First-principles data

r2SCAN+U run on KNaFeAlO4 [P41] finished: volume = 14.2 Å³ per atom
DFT (r2SCAN) run on AlV3O9 [C2/c] finished: volume = 14.5 Å³ per atom
DFT (r2SCAN) run on Sc3P [Cmcm] finished: volume = 20.5 Å³ per atom
DFT (r2SCAN) run on DyZrP2 [R-3m] finished: volume = 20.3 Å³ per atom
DFT (r2SCAN) run on YNi2Si2 [Pbcm] finished: volume = 14.3 Å³ per atom; vs expt.: YNi2Si2 (I4/mmm): volume 14.97 Å³/atom (diffraction)
DFT (r2SCAN) run on InSbO4 [I41md] finished: volume = 12.3 Å³ per atom
HSEsol run on Tl2Ge2O7 [P21/c] finished: volume = 13.3 Å³ per atom
DFT (r2SCAN) run on CuBeAlSi2S7 [P31] finished: volume = 21.3 Å³ per atom
r2SCAN+rVV10 run on Tl2Ga4O9 [P63/mcm] finished: volume = 11.4 Å³ per atom
DFT (r2SCAN) run on Ta3O [C2/m] finished: volume = 14.6 Å³ per atom
DFT (r2SCAN) run on Y4HfN5 [I4/m] finished: volume = 13.9 Å³ per atom
DFT (r2SCAN) run on TlInTeO6 [P321] finished: volume = 12.9 Å³ per atom